Calculated properties

HSE06@PBE run on AsNbO4 [Pna2_1], uniaxial [001] strain of +0.8% finished: calculated band gap = 4.5 eV
DFT (r2SCAN) run on PtSn3S5Se3 [Pm] (remark: doubtful: it includes the strain energy of another functional's geometry) finished: formation energy = -0.5 eV/atom
DFT (r2SCAN) run on ordered Hg0.25Zn0.75S [P-4m2], (001) plane strained biaxially by +1.2% finished: energy relative to the unstrained cell = 1.437 meV/atom, mean in-plane stress, positive in tension = 0.900 GPa
DFT-PBE run on SnGe7Si4 [Cm] finished: formation energy = 0.1 eV/atom
DFT (r2SCAN) run on HgZn2SeTe2 [P3m1] finished: volume = 29 Å³/atom
SCAN run on TiSSe, nanosheet, uniaxial strain of +2.4% in the sheet plane, transverse to the shortest primitive vector finished: work function = 5.5 eV
BLYP run on TaW2MoN4 [Amm2] finished: calculated band gap = 0.0 eV
rev-vdW-DF2 run on PbZnNCl [P3m1], (0001) plane strained biaxially by -1.5% finished: volume = 22 Å³/atom
DFT (LDA) run on PbO, nanosheet finished: electron affinity = 2.3 eV
MACE-MPA-0 (machine-learned potential) run on Ti4In2CO [P-3m1], (0001) plane strained biaxially by -1.5% finished: energy relative to the unstrained cell = 4.998 meV/atom, mean in-plane stress, positive in tension = -3.592 GPa
GLLB-SC run on YSc2In2N5 [Immm] finished: mean electron effective mass = 0.73 m_e
DFT (r2SCAN) run on α-MnAs [P63/mmc] finished: density of states within about 0.2 eV of the Fermi level = 0.406 states/eV per atom, mean Fermi velocity = 5.618 10⁵ m/s, spin polarisation near the Fermi level = 12.43 %, largest spin moment on one atom = 3.760 μB; vs measured: ordered moment = 3.4 μB (NiAs type, for Mn)
DFT (LDA) run on zinc-blende FeO [F-43m], on the lattice of ZnO finished: elastic Debye temperature = 175.8 K; vs measured: unstrained FeO (rock salt, Fm-3m): Debye temperature = 494 K (298 K, from elastic constants, nonstoichiometric Fe(1-x)O, velocity of sound)
DFT (LDA) run on TiSnS2Se2, nanosheet, in-plane εxx = εyy = -0.5% finished: density of states within about 0.2 eV of the Fermi level = 0.157 states/eV per atom, energy relative to the unstrained cell = 0.623 meV/atom, mean in-plane stress, positive in tension = -0.450 N/m
DFT-PBE run on Ir3VO6 [R3] finished: volume = 11 Å³/atom
MACE-MPA-0 (machine-learned potential) run on TiAgAl [P3m1] (remark: without LO-TO splitting) finished: highest zone-center phonon frequency = 255 cm-1
HSE06@PBE run on Ga3Al3NAs5 [Pmm2], +1.6% biaxial strain in the (001) plane, other dimensions held finished: calculated smallest direct gap = 1.138 eV
PBE+U run on La3PbVO8 [Cmcm] finished: largest spin moment on one atom = 0.000 μB
PBEsol+U run on CuCl2, nanosheet (remark: doubtful: it relaxed to a cell whose proportions differ from the given one's by over 8%) finished: calculated band gap = 1.0 eV
DFT (LDA) run on CoNi2Al6 [P-3m1] (remark: doubtful: it includes the strain energy of another functional's geometry) finished: formation energy = -0.4 eV/atom
SevenNet-l3i5 (machine-learned potential) run on ordered CdSe0.2Te0.8 [I4/mmm], uniaxial [110] strain of -1% finished: energy relative to the unstrained cell = 0.508 meV/atom, uniaxial stress, positive in tension = -0.598 GPa
PET-MAD-S 1.6 (machine-learned potential) run on YAlO3 [R-3c], +1.5% biaxial strain in the (0001) plane finished: volume = 10 Å³/atom; vs measured: unstrained YAlO3 (P63/mmc): volume = 12.34 Å³/atom (diffraction)
DFT (r2SCAN) run on CrSBr, sheet, +2.4% uniaxial strain in its plane, at right angles to a shortest lattice vector finished: transverse strain in the plane = -0.267 %
DFT-PBE run on BaSrTi2O6 [P4/mmm], (001) plane strained biaxially by +1.5% finished: calculated smallest direct gap = 1.811 eV; vs measured: BaSrTi2O6 (alloy, Pm-3m): smallest direct gap = 3.96 eV (film, optical transmittance)
DFT-PBEsol run on Bi3Sb [Pm], uniaxial [001] strain of +2.25% finished: volume = 34 Å³/atom
DFT (LDA) run on Ca2Cd3Si [R-3m] (remark: doubtful: it includes the strain energy of another functional's geometry) finished: formation energy = -0.3 eV/atom
DFT-PBE run on SnSi3C2Ge2 [Cm] finished: density of states within about 0.2 eV of the Fermi level = 0.244 states/eV per atom
r2SCAN+rVV10 run on ordered W0.25Mo0.75S2 [Imm2], (010) plane strained biaxially by -2.25% finished: calculated smallest direct gap = 1.490 eV
rev-vdW-DF2 run on ZrSnPtSe6 [R3], (0001) plane strained biaxially by +1.6% finished: volume = 25 Å³/atom
DFT (r2SCAN) run on Ag3Au3Sn2 [Pm] (remark: doubtful: it includes the strain energy of another functional's geometry) finished: formation energy = 0.0 eV/atom
DFT-PBEsol run on spinel CdAl2S4 [Fd-3m] (remark: doubtful: the result may have an error that comes from the set-up or the analysis) finished: mean electron effective mass = 0.34 m_e
GFN1-xTB (tight binding) run on Sn5Ge [Cm], (010) plane strained biaxially by +2.4% finished: energy relative to the unstrained cell = 7.451 meV/atom, mean in-plane stress, positive in tension = 1.465 GPa